First-principles data

crystal  symmetry  case  method  remark  result  observed
rhombohedral BiSbSe<sub>2</sub>Te  R3m, #160  isolated sheet, 2 layers  HSE06@PBE  doubtful  conduction band minimum below the vacuum level 4.52 eV  -
rhombohedral Bi(11-20) slab  -  11.5 Å film  PBEsol+D3(BJ)  doubtful  workfunction 4.31 eV  Bi (α-As type, R-3m): work function 4.3 eV
Mg2Sn2As3  R3m  (11-20) surface, 6.1 Å film  DFT-PBEsol  -  workfunction 4.19 eV  -
orthorhombic CrSr<sub>2</sub>O<sub>4</sub>Cl  Pbcm, #57  neutral O vacancy defect (site 2 of 2), 32-atom cell  DFT (r2SCAN)  -  average outward displacement of the defect's nearest neighbors 0.117 Å; max. displacement of host atoms 0.183 Å  -
hexagonal GaS  -  isolated sheet, 4 layers  DFT (LDA)  -  ionisation energy 5.89 eV  GaS (P63/mmc): ionisation energy 6.5 eV (ultraviolet photoemission in ultrahigh vacuum)
tetragonal CuO  P4<sub>2</sub>/mmc, #131  -  PBE+D3(BJ)  -  DOS within ~0.2 eV of E<sub>F</sub> 0.534 states/eV per atom; ⟨v<sub>F</sub>⟩ 3.138 10⁵ m/s  -
full-Heusler AlFe<sub>2</sub>V(110) slab  -  8.0 Å film  DFT-PBEsol  doubtful  DOS within ~0.2 eV of E<sub>F</sub> 0.979 states/eV per atom  -
clinopyroxene MgGeO<sub>3</sub>(001) slab  -  10.2 Å film  DFT-PBEsol  -  E<sub>surf</sub> 1.13 J/m²  -
ordered GaTe<sub>0.5</sub>Se<sub>0.5</sub>  -  isolated sheet  HSE06@PBE  doubtful  ionisation energy 5.97 eV  -
InGaNSb  P3m1  -  RPBE+D3  -  DOS within ~0.2 eV of E<sub>F</sub> 0.207 states/eV per atom; ⟨v<sub>F</sub>⟩ 4.395 10⁵ m/s  -
AlN  -  (001) film, about 10 Å thick  PBE0@PBE  -  calculated min. direct gap 5.109 eV  -
wurtzite InAs(10-10) slab  -  11.2 Å film  RPBE  -  conduction band minimum below the vacuum level 3.92 eV  InAs (F-43m): electron affinity 4.9 eV (300 K)
monoclinic SnHfSe<sub>4</sub>  P2/m, #10  -  PBE+D3(BJ)  -  mass per unit volume 6.739 g cm⁻³; mean nearest-neighbour (NN) spacing 2.689 Å; average distance from Sn to its 6 nearest neighbors 2.736 Å; average distance from Hf to its 6 nearest neighbors 2.683 Å  -
α-cristobalite SiO<sub>2</sub>  P4<sub>1</sub>2<sub>1</sub>2, #92  substitutional B impurity at the Si site, 12.5% B  LAK  -  total magnetization of the cell 1 Bohr magnetons; maximum local spin moment 0.223 Bohr magnetons  -
cubic PbNi<sub>4</sub>Hf<sub>4</sub>Si<sub>3</sub>  P-43m, #215  neutral Pb on the Ni site, 24-atom cell, from the pure elements  DFT-PBE  doubtful: it includes the strain energy of another functional's geometry  energy of formation 6.92 eV  -
ordered Ga<sub>0.5</sub>Al<sub>0.5</sub>N  -  (11-20) slab, about 8 Å thick, with In for the outermost Al  DFT-PBEsol  -  conduction band minimum below the vacuum level 4.12 eV  -
tetragonal Cd<sub>3</sub>SSe<sub>2</sub>  I-4m2, #119  neutral Cd vacancy defect (next to 4 Se), 30-atom cell, from the pure elements  DFT-PBE  doubtful: it includes the strain energy of another functional's geometry  energy of formation 3.23 eV  -
rhombohedral Re<sub>4</sub>As<sub>6</sub>S<sub>3</sub>  R3m, #160  substitutional Nb impurity at the Re site (next to 3 As, 3 Re and 3 S), 1 in 8  DFT-PBE  -  DOS within ~0.4 eV of E<sub>F</sub> 0.264 states/eV per atom  -
cubic AlCsO<sub>2</sub>  Fd-3m, #227  neutral native Al interstitial, 32-atom cell, from the pure elements  PW91  doubtful: it includes the strain energy of another functional's geometry  energy of formation 5.95 eV  -
orthorhombic CoB  Pnma, #62  -  DFT-PBEsol  -  lattice parameter a 5.079 Å; b-axis length 3.050 Å; unit-cell parameter c 3.882 Å  a = 5.25, b = 3.042, c = 3.956 Å (powder X-ray diffraction, on the paper's own axes)
Mg<sub>2</sub>Sr Laves phase(10-10) slab  -  11.1 Å film  DFT-PBE  -  DOS within ~0.2 eV of E<sub>F</sub> 0.901 states/eV per atom  -
hexagonal NbTa<sub>5</sub>N<sub>6</sub>(10-10) slab  P-62m, #189  13.5 Å film  DFT-PBE  doubtful: it includes the strain energy of another functional's geometry  E<sub>surf</sub> 3.25 J/m²  -
beta-FeB  Pnma  -  DFT-PBE  -  DOS within ~0.2 eV of E<sub>F</sub> 0.797 states/eV per atom; spin polarisation of the electronic states near the Fermi level -68.77 %; maximum local spin moment 1.241 Bohr magnetons  ordered moment 1.1 μB (for Fe, 4 K, magnetisation)
GeTiO<sub>3</sub>  -  substitutional Al impurity at the Ge site in a sheet, 1 in 6  DFT-PBE  doubtful  workfunction 4.32 eV  -
SiSSe  -  substitutional Bi impurity at the Se site in a sheet, 1 in 12  hybrid DFT (HSE06)  doubtful  total magnetization of the cell 1 Bohr magnetons  -
monoclinic NbTaScLuO<sub>8</sub>  P2, #3  -  DFT-PBE  -  volume 12.3 Å³ per atom  -
rhombohedral BN  -  -  r2SCAN+rVV10  doubtful: it includes the strain energy of another functional's geometry  formation energy -1.45 eV per atom  formation enthalpy -247.6 kJ/mol, or -1.283 eV/atom (r-BN (rhombohedral), 298 K, derived from measured w-BN to r-BN transformation enthalpy, transformation enthalpy calorimetry)
Ga<sub>6</sub>Te<sub>3</sub>Se<sub>2</sub>S  -  isolated sheet  DFT-PBEsol  doubtful: the cell and its end members may not have kept one structure  mixing energy relative to isostructural Ga<sub>2</sub>TeSe and Ga<sub>2</sub>TeS sheets -1.645 meV per atom  -
NiAl  -  (11-20) film, about 8 Å thick ({110} on the underlying cubic axes), with Ga for the outermost Al  DFT-PBE  -  workfunction 4.42 eV  -
MnCo  Pm-3m  (110) surface, 7.9 Å film  DFT-PBEsol  -  magnetization M 1.98 Bohr magnetons per atom  -
shandite Sn<sub>2</sub>Co<sub>3</sub>S<sub>2</sub>  -  substitutional Se impurity at the S site, 1 in 8  DFT-PBEsol  -  total magnetization of the cell 3.985 Bohr magnetons; maximum local spin moment 0.344 Bohr magnetons  -
CuAu-ordered Ga2AsP  P-4m2  -  PBE+D3(BJ)  -  maximum phonon frequency at Γ (simulation cell) 353.9 cm⁻¹; mixing enthalpy with respect to F-43m GaAs and F-43m GaP 7.444 meV per atom  -